Compound & Space group & System & Theory & Remark & Result & lab value \\
\hline
rhombohedral BaTiO3 & R3m & -3.6% uniaxial strain along [1-100] & DFT (PBE) & - & cell volume per atom 13.4 Å3/atom & unstrained BaTiO3 (R3m): volume 12.85 Å³/atom (diffraction) \\
TiWN2 & R-3m & at 6 GPa & DFT (PBE) & - & volume strain ε$_V$ -1.801 % & - \\
fluorite MgF2 & Fm-3m & - & DFT (PBE) & - & electron band mass 0.49 m_0 & - \\
GaBP$_2$ & P3m1, No. 156 & - & DFT (PBE) & - & lowest zone-center optical phonon frequency (negative if imaginary) 120.3 cm⁻¹ & - \\
Pt3S2Se4 & C2/m & C2/m order with 44% unlike pairs & PET-OMAD-S (machine-learned potential) & doubtful: it includes the strain energy of another functional's geometry & relative energy taking the C2/m atomic ordering with 50% unlike-species pairs as zero 2.432 meV atom⁻¹ & - \\
MnRhNiSn & F$\bar{4}$3m, No. 216 & at 5 GPa & DFT (PBEsol) & - & cell volume per atom 13.9 Å3/atom & - \\
Pt8Ge3Si5 & Pm & - & DFT-LDA & - & cell volume per atom 15.1 Å3/atom & - \\
TiPt$_2$NiSi$_4$ & Pm, No. 6 & - & MACE-MPA-0 (machine-learned potential) & - & cell volume per atom 14.6 Å3/atom & - \\
Hf$_2$Zr$_2$NbN$_5$ & I4/mmm, No. 139 & +1% biaxial strain in the (110) plane & DFT (PBE) & - & a 3.213 Å; unit-cell parameter c 23.02 Å; mass density 9.820 g cm⁻³; mean nearest-neighbor separation 2.244 Å; min. N–1NN distance 2.209 Å; distance from nitrogen to the furthest atom in its first coordination sphere 2.367 Å & - \\
WCo$_3$Si$_8$ & Cmmm, No. 65 & - & DFT (PBEsol) & - & density of states within about 0.4 eV of the Fermi energy 0.471 states/eV per atom & - \\
stishovite (SiO$_2$) & - & at 9 GPa & SevenNet-l3i5+D3(BJ) (machine-learned potential) & - & cell volume per atom 7.7 Å3/atom & SiO2 (P42/mnm) at ambient pressure: volume 7.75 Å³/atom (diffraction) \\
MoSiC2 & P3m1 & -1.5% uniaxial strain along [0001] & r2SCAN meta-GGA & - & lowest zone-center optical phonon frequency (negative if imaginary) 166.2 cm⁻¹ & - \\